Simulation summary

With TASK, we obtain for orthorhombic Au$_3$Zn$_2$Al in Cmmm (at p = 2.5 GPa) a calculated E$_{gap}$ of 0.0 eV.

With DFT (LDA), we obtain for cubic MoIr$_3$ in Pm-3m a density of states within about 0.4 eV of the Fermi energy of 0.776 states/eV per atom.

With DFT-HSE06, we obtain for AgAl in Pmma a density of states within about 0.4 eV of the Fermi energy of 0.170 states/eV per atom.

Calculations on tetragonal ScNb$_2$Mg in P4/mmm with DFT-HSE06 yield a Fermi-surface average of v$_F$ of 3.482 10⁵ m/s, a G$_{Hill}$ of 48.44 GPa, a Young's modulus (Voigt–Reuss–Hill average) of 126.0 GPa, a C$_{11}$ of 134.6 GPa, a C$_{12}$ of 106.5 GPa and a C$_{13}$ of 78.86 GPa.

Calculations on hexagonal Y$_3$AgZn$_3$Si$_2$ in P-62m with DFT-r2SCAN yield a heat of formation of -0.6 eV/atom.

With DFT-r2SCAN, we obtain for tetragonal Sc$_3$In$_2$Al in P4/mmm (remark: doubtful) a 300 K lattice-scattering resistivity in the basal plane of 26.68 uOhm cm, a phonon-limited resistivity along the c axis at 300 K of 34.12 uOhm cm, an electron-phonon coupling constant λ of 0.250 and an electron mean free path λ (300 K) of 6.214 nm.

Calculations on tetragonal Cs$_2$K$_2$OI$_2$ in I4/mmm with DFT-r2SCAN yield a heat of formation of -1.6 eV/atom.

Calculations on rhombohedral Ag$_3$AuSe$_2$ in R-3c with PBEsol+D3(BJ) yield a volume of 20 Å^3/atom. When Ag3AuSe2 (I4132) is measured, the volume is 20.52 Å³/atom (diffraction).